Simulation summary

formula & space group & theory & remark & calculated band gap [eV] & observed \\
\hline
YInO$_3$ & P6$_3$cm & DFT-HSE06 & - & 3.6 & band gap 3.8 eV (powder, diffuse reflectance edge) \\
pyrochlore Dy$_2$Hf$_2$O$_7$ & - & DFT-HSE06 & 4f levels left out & 4.7 & - \\
BaCa$_2$Ru$_2$O$_7$ & Cmc2$_1$ & DFT-r2SCAN & - & 0.0 & - \\
Ca$_7$BeNb$_8$F$_{48}$ & P1 & DFT-HSE06 & - & 0.6 & - \\